Simulation summary

## VB3 (C2/m), (001) surface, 11.0 Å film
BLYP results
density of states within about 0.2 eV of the Fermi level: 0.488 states/eV per atom

## SrAu2AgGe, (010) film, about 9 Å thick ({100} on the underlying tetragonal axes), with Sn for the outermost Ge
HSE results
calculated band gap: 0.00 eV

## TaSiTe (P4/nmm, #129), ultrathin sheet, 3-layer-thick film
optB88-vdW results
calculated band gap: 0.00 eV

## K4Ag2SbBi (Amm2, #38), neutral Sb vacancy defect, 32 atoms per supercell
r²SCAN results
remark: doubtful: the moment doesn't fit the electron count, so bands are partly filled on this k-mesh
calculated widest gap near the Fermi level: 0.768 eV
calculated gap between filled and empty levels: 0.000 eV

## CaNi4B (P6/mmm, #191), substitutional Al impurity at the B site, 1 in every 6 substituted
HSE results
remark: doubtful: it includes the strain energy of another functional's geometry
substitution energy: 1.05 eV

## YPtSn (P-62m), (10-10) surface, 6.4 Å film
r²SCAN results
work function: 3.33 eV

## Hf4Fe4Ir2Rh2Al3In (Fmm2, #42)
rev-vdW-DF2 results
density of states within about 0.4 eV of the Fermi level: 0.303 states/eV per atom

## PtS2, substitutional Fe impurity at the Pt site in a sheet, 25% Fe substitution
PBEsol+U+SOC results
net spin moment of the cell: 3.997 μB
largest spin moment on one atom: 3.601 μB
largest orbital moment on one atom, in size: 0.043 μB

## Ta2Nb5 (I4/mmm, #139), neutral Nb vacancy defect (site 1 of 3), 35-atom supercell, Nb-rich conditions
GAM results
remark: doubtful: it includes the strain energy of another functional's geometry
formation energy: 4.44 eV

## In4GaAs4N (I4/m)
GGA-PBEsol results
density of states within about 0.4 eV of the Fermi level: 0.395 states/eV per atom

## beta-CuCNS (P63mc, #186), substitutional Zn impurity at the C site, 1 in every 8 substituted
LDA results
calculated widest gap near the Fermi level: 1.437 eV
calculated gap between filled and empty levels: 0.050 eV
experiment: undoped CuCNS (P63mc): band gap = 3.6 eV

## MnCo2Sn (Fm-3m)
AM05 results
density of states within about 0.4 eV of the Fermi level: 0.479 states/eV per atom
spin polarisation near the Fermi level: 38.33 %
largest spin moment on one atom: 3.116 μB
experiment: ordered moment = 3.6 μB (L2_1, for Mn)

## ScNiSi3 (Cmmm)
r²SCAN+rVV10 results
density of states within about 0.2 eV of the Fermi level: 0.246 states/eV per atom

## Zr5NbPt2 (P-4m2)
LDA results
remark: doubtful: it includes the strain energy of another functional's geometry
formation energy: -0.56 eV/atom

## InGa3Al2As6 (Pm), neutral In-on-Ga antisite (site 1 of 3), 48-atom cell, from the pure elements
optB88-vdW results
remark: doubtful: it includes the strain energy of another functional's geometry
formation energy: 0.40 eV

## Y3Ni6Al2 (Im-3m, #229), substitutional La impurity at the Y site, 1 in every 12 substituted
PET-OMAD-S (machine-learned potential) results
substitution energy: 0.60 eV

## Ti4Ni7Ge6 (Im-3m, #229), substitutional Mn impurity at the Ni site (6-fold site), 1 in every 14 substituted
r²SCAN results
lattice constant a: 7.657 Å
mean distance from the doped site to its 6 nearest neighbours: 2.387 Å
change in volume per atom: -0.263 %

## HfTiCu (I4mm, #107), (110) facet, 10.7-Å-thick slab
HISS results
calculated band gap: 0.00 eV

## Co2Ni2InSb (P-6m2, #187)
r²SCAN results
remark: not the ground state; doubtful
elastic constant C44: 31.05 GPa
Poisson's ratio (Hill average): 0.350
longitudinal speed of sound in a polycrystal: 4.700 km/s
transverse speed of sound in a polycrystal: 2.256 km/s
elastic Debye temperature: 314.4 K

## SrMg9Y2 (R-3m), neutral Y vacancy, 48-atom cell
r²SCAN results
mean outward shift of the defect site's first shell of neighbours: 0.039 Å
largest shift of a host atom: 0.063 Å

## FeCo4Ni4 (I4/mmm, #139), (001) facet, 6.9-Å-thick slab
HSE results
remark: doubtful: it includes the strain energy of another functional's geometry
surface energy: 1.61 J/m2

## Zr6CuAs2 (P-62m, #189), (10-10) facet, 6.4-Å-thick slab
LDA results
remark: doubtful: it includes the strain energy of another functional's geometry
surface energy: 1.95 J/m2

## Mg5Au4Ge (P4/mmm, #123)
GGA-PBEsol results
formation energy: -0.50 eV/atom

## La2Au4InGa3 (P-4m2, #115)
HISS results
density of states within about 0.4 eV of the Fermi level: 0.393 states/eV per atom